B3N2P (space group Cm, monoclinic) by GFN1-xTB (tight binding) → wavenumber of the lowest-lying optical phonon at the Brillouin zone centre (negative if imaginary) 294.6 cm^-1
Sb2O3 (space group Fd-3m) by r2SCAN+D3(BJ) → V/N 17 Å^3/atom; vs observed: volume = 17.34 Å³/atom (diffraction)
CsCl-type InRh (space group Pm-3m, cubic) by PBEsol+SOC → electronic DOS in a window of about ±0.2 eV centered on the Fermi energy 0.593 states/eV per atom, avg. Fermi velocity vF 3.939 10⁵ m/s
MnFeNi2 (space group Pmmm, orthorhombic) by MEAM (force field) → bulk modulus 173 GPa
BaSrHfTiO6 (space group F-43m, cubic), at 15 GPa by DFT-PBE → calculated bandgap energy 2.7 eV
CdZn2S2Se (space group I-4m2) by DFT-PBEsol (remark: doubtful) → mean electronic dielectric constant ε∞ 6.698, mean long-wavelength refractive index 2.588
Se (space group P3_121, trigonal) by r2SCAN+D3(BJ) (remark: doubtful: it relaxed to a cell whose proportions differ from the given one's by over 8%) → electron band mass 0.21 m_e
CdTe (space group P63/mmc) by PET-MAD-S 1.6 (machine-learned potential) → bulk modulus 50 GPa; vs observed: CdTe (F-43m): bulk modulus = 42.9 GPa